DFT results

HSE06@PBE run on rhombohedral perovskite LaAlO3, +2% (11-20) biaxial strain finished: calculated Eg = 5.17 eV; vs experimental value: unstrained LaAlO3 (perovskite, R-3c): band gap = 5.6 eV
MACE-MPA-0 (machine-learned potential) run on SnSiO4 (space group C2), +0.5% uniaxial strain along [010] finished: cell volume per atom = 18.6 Å3/atom
MACE-MPA-0 (machine-learned potential) run on InGa2N2As (space group No. 156) finished: GH = 37.72 GPa, Young's modulus E in the Hill approximation = 99.01 GPa, elastic stiffness constant C11 = 139.9 GPa, elastic stiffness constant C12 = 60.24 GPa, elastic stiffness constant C13 = 58.22 GPa, elastic stiffness constant C33 = 160.5 GPa
r2SCAN+rVV10 run on GeBiSbTe4 (space group No. 166), under 8 GPa pressure finished: volumetric strain = -13.62 %
rev-vdW-DF2 run on ordered PdSn0.5Si0.5 (space group No. 31) finished: cell volume per atom = 17.7 Å3/atom
PBE+D3(BJ) run on ordered WS1.75Te0.25 (space group No. 8), uniaxial [100] strain of +1.6% finished: cell volume per atom = 18.6 Å3/atom
PET-MAD-S 1.6 (machine-learned potential) run on beta1-PdZn, uniaxial [001] strain of -0.8% finished: cell volume per atom = 13.9 Å3/atom; vs experimental value: unstrained PdZn (P4/mmm): volume = 14.06 Å³/atom (diffraction)
r2SCAN run on SrGaGeH (space group P3m1), -1% biaxial strain in the (10-10) plane finished: calculated direct band gap = 0.972 eV
HSE06+D3(BJ)-ATM run on yttrium aluminum nitride (Y6AlN7) (space group No. 12) finished: calculated direct band gap = 1.831 eV
PBEsol run on Si2CGe (space group No. 6), under 4.5 GPa pressure finished: lattice constant a = 5.710 angstrom, lattice parameter b = 3.415 angstrom, c-axis length = 6.069 angstrom, crystal density = 3.952 g/cc, mean nearest-neighbour distance = 2.030 angstrom, minimum first-shell distance around Si = 1.898 angstrom
PBE run on Rb2OsCl3Br3 (space group No. 42), cell parameters taken from K2OsCl3Br3 finished: DOS within ~0.2 eV of EF = 0.533 states/eV per atom, spin polarisation near the Fermi level = -99.75 %, largest local spin magnetic moment μ_spin = 1.457 Bohr magnetons
PBEsol run on hafnium titanium nitride (Hf2Ti2N3) (space group No. 160), cell parameters taken from Hf2Zr2N3 finished: calculated Eg = 0.00 eV
PBEsol run on SiWO4 (space group No. 65) (remark: without LO-TO splitting) finished: highest Γ-point phonon frequency = 887 cm-1
r2SCAN run on barium titanium ruthenium oxide (Ba2TiRuO6) (space group No. 123), -3% biaxial (001) strain at constant perpendicular cell length finished: calculated Eg = 0.00 eV
PET-OMat-S (machine-learned potential) run on MnFe2Al (space group I4/mmm) finished: GH = 123.2 GPa, Young's modulus E in the Hill approximation = 313.2 GPa, ν_VRH = 0.271, vL (polycrystal) = 7.477 km s⁻¹, polycrystalline transverse sound velocity = 4.193 km s⁻¹, Debye temperature ΘD from the average sound velocity = 616.1 K
HSE06 run on hafnium tin oxide (HfSnO4) (space group No. 65) finished: calculated Eg = 3.84 eV
PW91 run on Ni (space group No. 225) (remark: doubtful) finished: largest local spin magnetic moment μ_spin = 0.012 Bohr magnetons; vs experimental value: ordered moment = 0.62 μB (for Ni, neutron scattering)
revTPSS run on intermetallic Au3Cu3Sn2 (space group No. 187) finished: DOS within ~0.2 eV of EF = 0.272 states/eV per atom
MS2 run on TlSbO3 (space group No. 148), cell parameters taken from BiSbO3 finished: hole effective mass (harmonic mean over directions) = 0.783 m_0
PBEsol run on ordered Hf0.25Zr0.75N (space group No. 166), uniaxial [0001] strain of -0.75% finished: average transverse strain = 0.224 %
PET-OMat-S (machine-learned potential) run on Ta2W2GeSi7 (space group Imm2) finished: cell volume per atom = 14.4 Å3/atom
revPBE+D3 run on beta-BiI, +1.5% (001) biaxial strain finished: CBM effective mass = 0.20 m_0; vs experimental value: BiI (C2/m): electron mass = 0.15 m_e (2.6e+18 carriers per cm³, in the basal plane, Shubnikov-de Haas cyclotron mass)
PBEsol run on intermetallic Mo2Co3Pd3 (space group No. 47), cell parameters taken from Mo2Co3Ni3 finished: DOS at EF = 1.261 states/eV per atom
BLYP run on wurtzite ZnO (space group P63mc) finished: cell volume per atom = 12.7 Å3/atom; vs experimental value: volume = 11.80 Å³/atom (diffraction)